Computed values

| Crystal | Space group | Case | Theory | Remark | Highest-frequency Γ mode without LO–TO splitting [cm-1] | observed |
|---|---|---|---|---|---|---|
| tantalum niobium nitride (TaNb2N3) | R32 | -1% (0001) biaxial strain | PET-MAD-S 1.6 (machine-learned potential) | without LO-TO splitting | 586 | - |
| zirconium cobalt nickel silicide (Zr3CoNi4Si4) | Pm | - | PET-OMat-S (machine-learned potential) | without LO-TO splitting | 445 | - |
| Al2PAs | P-4m2 | -1% [110] uniaxial strain | GGA-PBEsol | without LO-TO splitting | 440 | - |
| lithium barium phosphide (LiBaP) | P-6m2 | - | PET-MAD-S 1.6 (machine-learned potential) | without LO-TO splitting | 359 | - |
| strontium zirconium lead oxide (Sr2ZrPbO6) | P4/mmm | - | LDA | without LO-TO splitting | 806 | - |
| beryllium copper oxide (BeCu3O4) | P3m1 | - | SevenNet-l3i5 (machine-learned potential) | without LO-TO splitting | 669 | - |
| tin telluride (SnTe) | - | atomically thin sheet | GGA-PBE | without LO-TO splitting | 160 | - |
| LiCrRu2 | Fm-3m | - | GGA-PBEsol | without LO-TO splitting | 525 | - |
| trigonal Se | - | (0001) in-plane biaxial strain of +3%, no out-of-plane cell relaxation | LDA | doubtful: it relaxed to a cell whose proportions differ from the given one's by over 8%; without LO-TO splitting | 200 | unstrained Se (trigonal, P3121): highest zone-centre phonon = 233 cm⁻¹ (vibrational spectroscopy) |
| Sb2GaP3 | P3m1 | - | SevenNet-l3i5 (machine-learned potential) | without LO-TO splitting | 364 | - |
| lithium aluminum fluoride (LiAlF4) | R-3m | - | SevenNet-0 (machine-learned potential) | without LO-TO splitting | 709 | - |
| magnesium nickel oxide (Mg2Ni3O8) | P63mc | - | PET-OMAD-S (machine-learned potential) | without LO-TO splitting | 722 | - |
| titanium tantalum nitride (Ti4TaN5) | Immm | - | SevenNet-0 (machine-learned potential) | without LO-TO splitting | 545 | - |
| manganosite (MnO) | - | - | MACE-MPA-0 (machine-learned potential) | not the ground state; without LO-TO splitting | 208 | highest zone-centre phonon = 292 cm⁻¹ (antiferromagnetic, rhombohedrally distorted rocksalt, single crystal, 5 K, far-infrared reflectivity) |
| As2Te3 | - | sheet, +1.5% uniaxial strain along a shortest lattice vector | GGA-PBEsol | without LO-TO splitting | 208 | - |
| wurtzite BP | - | - | GGA-PBEsol | without LO-TO splitting | 808 | BP (zinc blende, F-43m): highest zone-centre phonon = 794 cm⁻¹ (300 K, Raman scattering) |
| tantalum arsenide (Ta2As3) | Pnma | - | PET-OMAD-S (machine-learned potential) | without LO-TO splitting | 266 | - |
| IrPtNi2Si4 | Pm | - | MACE-MPA-0 (machine-learned potential) | without LO-TO splitting | 427 | - |
| lanthanum iridium iron boride (La3Ir4Fe4B6) | Fmm2 | - | SevenNet-0 (machine-learned potential) | without LO-TO splitting | 598 | - |
| Ir4GeSi | P-6m2 | - | MACE-MPA-0 (machine-learned potential) | without LO-TO splitting | 281 | - |
| TiO2 | Fd-3m | at 3 GPa | GGA-PBE | without LO-TO splitting | 1015 | TiO2 (rutile, P42/mnm) at ambient pressure: highest zone-centre phonon = 826 cm⁻¹ (single crystal, B2g mode) |
| CsCl-type CsI | Pm-3m | - | MACE-MPA-0 (machine-learned potential) | without LO-TO splitting | 53 | highest zone-centre phonon = 63.71 cm⁻¹ (measured phonon dispersion) |
| intermetallic PdCoNi6 | P4/mmm | - | PET-OMat-S (machine-learned potential) | without LO-TO splitting | 275 | - |
| ZrSi5N8 | R-3m | - | MACE-MPA-0 (machine-learned potential) | without LO-TO splitting | 913 | - |
| rutile SnO2 | P42/mnm | +1.5% axial strain along [001] at fixed cross-section | rigid-ion Morse (force field) | without LO-TO splitting | 843 | unstrained SnO2 (rutile, P42/mnm): highest zone-centre phonon = 782 cm⁻¹ (single crystal, B2g, Raman active) |
| FePt | Pm-3m | on the lattice of FeCo | GGA-PBE | doubtful; without LO-TO splitting | 280 | - |
| barium titanium tin oxide (Ba2TiSnO6) | Fm-3m | +2.4% (001) biaxial strain | GGA-PBEsol | without LO-TO splitting | 726 | - |
| L12 PdCu3 | Pm-3m | - | MEAM (force field) | without LO-TO splitting | 212 | - |
| Pb2SSe | R-3m | - | GGA-PBEsol | without LO-TO splitting | 188 | - |
| Pb5S2Se3 | C2/m | - | MACE-MPA-0 (machine-learned potential) | without LO-TO splitting | 190 | - |
| NiAs-type MnSe | - | -1% (0001) biaxial strain | GGA-PBE | without LO-TO splitting | 193 | - |
| BaAlGe | P-6m2 | +0.75% biaxial strain in the (0001) plane | GGA-PBE | without LO-TO splitting | 317 | - |